Formula & Symmetry & Case & Method & Remark & Result & experiment \\
\hline
Sn$_4$CoMn & #97 & +0.75% biaxial strain in the (110) plane & DFT-PBE & doubtful & lattice strain perpendicular to the (110) planes -0.353 % & - \\
SiGa & #225 & - & LDA+SOC & - & calculated VBM–CBM gap 0.00 eV & - \\
ordered WSe$_{1.5}$Te$_{0.5}$ & #156 & +1% biaxial strain in the (0001) plane & rev-vdW-DF2 & - & a-axis lattice constant 3.393 Å; lattice parameter c 13.29 Å; crystal density 9.181 g cm⁻³; average nearest-neighbor distance ⟨d$_{NN}$⟩ 2.588 Å; minimum first-shell distance around Te 2.723 Å; maximum distance from Te to its first-shell neighbors 2.723 Å & - \\
ZrF & #225 & at 10 GPa & DFT (LDA) & - & a-axis lattice constant 4.661 Å; crystal density 7.232 g cm⁻³; average nearest-neighbor distance ⟨d$_{NN}$⟩ 2.330 Å; average distance from the Zr site to its 6 nearest neighbors 2.330 Å & - \\
tetragonal SiS$_2$ & - & - & DFT (LDA) & - & ε(0) 8.2 & - \\
β-H$_2$NiO$_2$ & - & - & r²SCAN+rVV10 & without LO-TO splitting & maximum zone-center phonon frequency (no LO-TO splitting) 3752 cm⁻¹ & highest zone-centre phonon 3639 cm⁻¹ (powder, 295 K, infrared absorption) \\
spinel Ge$_3$N$_4$ & - & +2% uniaxial strain along [110], other dimensions held & revTPSS & - & calculated direct band gap 1.574 eV & - \\
ordered Zr$_{0.5}$Ti$_{0.5}$Se$_2$ & - & sheet & DFT-PBEsol & doubtful & DOS near E$_F$ (about ±0.2 eV) 0.175 states/eV per atom & - \\
ZnMgSSe & #156 & +1.6% uniaxial strain along [0001], other dimensions held & DFT-PBEsol & - & ε(0) 8.6 & - \\
ZrS & P4/nmm & - & DFT (LDA) & - & a-axis lattice constant 3.560 Å; lattice parameter c 5.372 Å; crystal density 6.014 g cm⁻³; average nearest-neighbor distance ⟨d$_{NN}$⟩ 2.580 Å; minimum first-shell distance around Zr 2.580 Å; maximum distance from Zr to its first-shell neighbors 2.742 Å & a = 3.55, c = 6.31 Å (tetragonal) \\
NbTiSi$_4$ & #38 & - & MACE-MPA-0 (machine-learned potential) & - & formation energy -0.52 eV atom⁻¹ & - \\
AlB$_3$N$_2$P$_2$ & #187 & - & rVV10 & doubtful: the gap is so narrow that the bands may be crossed or inverted & calculated VBM–CBM gap 0.05 eV & - \\
cubic ZnS & - & - & PET-OMAD-S (machine-learned potential) & - & volume 19.2 Å^3/atom & volume 19.09 Å³/atom (diffraction) \\
Mg10TlPb & C2 & - & DFT (r2SCAN) & - & average distance from the Pb site to its 12 nearest neighbors 3.206 Å & - \\
Ga3Al & I4/mmm & at 4 GPa & PET-OMat-S (machine-learned potential) & - & volume 17.1 Å^3/atom & - \\
Ga3AlO6 & Cm & +2% uniaxial strain along [010], other dimensions held & DFT-PBEsol & - & average nearest-neighbor distance ⟨d$_{NN}$⟩ 1.844 Å; minimum first-shell distance around Al 1.784 Å; maximum distance from Al to its first-shell neighbors 1.816 Å & - \\
Nb$_4$HfN$_5$ & #139 & at 6 GPa & DFT (r2SCAN) & - & DOS near E$_F$ (about ±0.2 eV) 0.344 states/eV per atom & - \\
CoPdNiSi6 & Imm2 & +1.6% uniaxial strain along [010] & MACE-MPA-0 (machine-learned potential) & - & volume 14.2 Å^3/atom & - \\
NbP & #109 & +3% biaxial strain in the (110) plane & DFT-PBE & - & a-axis lattice constant 3.373 Å; lattice parameter c 11.78 Å; crystal density 6.146 g cm⁻³; average nearest-neighbor distance ⟨d$_{NN}$⟩ 2.536 Å; minimum first-shell distance around P 2.536 Å; maximum distance from P to its first-shell neighbors 2.628 Å & unstrained NbP (tetragonal, I41md): density 6.5 g/cm³ (298 K); unstrained NbP (β, NbAs type, I41md): a = 3.334, c = 11.378 Å \\
Ga$_4$CaO$_7$ & #15 & -3% uniaxial strain along [001] & GFN1-xTB (tight binding) & - & total energy per atom referenced to zero strain 4.281 meV/atom; uniaxial stress σ (positive in tension) -3.388 GPa & - \\
Ga$_2$NP & #156 & -2% biaxial strain in the (0001) plane & DFT-PBE & - & volume 15.6 Å^3/atom & - \\
Yb & #225 & - & PET-OMat-S (machine-learned potential) & - & G$_{VRH}$ 17.82 GPa; VRH-averaged elastic modulus E 47.23 GPa; elastic stiffness coefficient c$_{11}$ 61.71 GPa; elastic stiffness coefficient c$_{12}$ 36.61 GPa; elastic stiffness coefficient c$_{44}$ 22.55 GPa & shear modulus 9.9 GPa (fcc), Young's modulus 23.9 GPa, C11 18.6 GPa (single crystal), C12 10.4 GPa (single crystal), C44 17.7 GPa (single crystal) \\
MgLiAs & #62 & - & DFT-PBEsol & - & formation energy -0.73 eV atom⁻¹ & - \\
SnVS$_3$Se & #11 & +0.75% uniaxial strain along [001] & PBE+D3(BJ) & - & a-axis lattice constant 6.368 Å; cell parameter along the b axis 3.467 Å; lattice parameter c 11.15 Å; crystal density 4.656 g cm⁻³; average nearest-neighbor distance ⟨d$_{NN}$⟩ 2.436 Å; minimum first-shell distance around Sn 2.541 Å & - \\
ordered ZnS$_{0.5}$Se$_{0.5}$ & #115 & +1.2% uniaxial strain along [001] & DFT (LDA) & - & volume 20.3 Å^3/atom & - \\
TaPb$_2$ScO$_6$ & #25 & Pmm2 order with 67% unlike pairs & MACE-MPA-0 (machine-learned potential) & - & volume 14.2 Å^3/atom & - \\
AlYN$_2$ & #123 & - & PET-MAD-S 1.6 (machine-learned potential) & - & elastic stiffness coefficient c$_{44}$ 146.4 GPa & - \\
ordered ZnS$_{0.625}$Se$_{0.375}$ & #156 & +2% uniaxial strain along [1-100] & DFT (r2SCAN) & - & volume 20.9 Å^3/atom & - \\
SnSi2O6 & C2 & - & WC & doubtful: it includes the strain energy of another functional's geometry & formation energy -2.29 eV atom⁻¹ & - \\
ZrTiSrBaO$_6$ & #216 & - & DFT-PBEsol & - & volume 13.3 Å^3/atom & - \\
ZnSiN$_2$ & #166 & +1.8% shear strain between [0001] and [11-20] & DFT (r2SCAN) & - & total energy per atom referenced to zero strain 0.597 meV/atom; shearing stress (τ) 1.247 GPa & - \\
HfVN2 & P4/mmm & - & DFT-PBEsol & - & net magnetic moment μ 0.21 μ_B/atom & - \\